Calculated properties

According to DFT (PBE), orthorhombic diantimony trisulfide has an average volume per atom of 26.6 Å^3/atom. As measured, Sb2S3 (Pnma) has a volume of 24.33 Å³/atom (225 K, diffraction). According to revPBE, rock-salt rubidium iodide (space group Fm-3m, cubic) (remark: of the electrons alone, at long wavelengths) has a refractive index (RI) of 1.59 and a refractive index anisotropy (Δn) of 0.000. In experiments on it, the refractive index is 1.647 (single crystal, at 589 nm, 298 K). According to r2SCAN+rVV10, C15 LuFe2 (space group Fd-3m) has a net magnetization of 1.23 μB per atom. Experimentally, LuFe2 (Fd-3m) has a saturation moment per atom of 0.99 μB (C15). At the r2SCAN-L level, Heusler Ni2ZrAl shows an average volume per atom of 14.2 Å^3/atom.